First-principles data

Compound	Space group	Case	Functional	Remark	Result	measured
Zr2CN	P4/mmm	neutral C interstitial, 32-atom cell, from the pure elements	rSCAN	doubtful: it includes the strain energy of another functional's geometry	formation energy 4.52 eV	-
trigonal ZnCdTe₂	P3m1	(112̄0)-oriented surface, t_film = 6.7 Å	HSE06	-	calculated smallest direct gap 2.688 eV	-
LiNbO3	C2/m	-	PBEsol	-	volume 11.9 Å³ per atom	LiNbO3 (R3c): volume = 10.62 Å³/atom (293 K, diffraction)
In4GaTe5	R-3m	Br substituting for Te (site 2 of 3), 20% Br	r2SCAN	-	density of states within about 0.4 eV of the Fermi level 0.316 states/eV per atom	-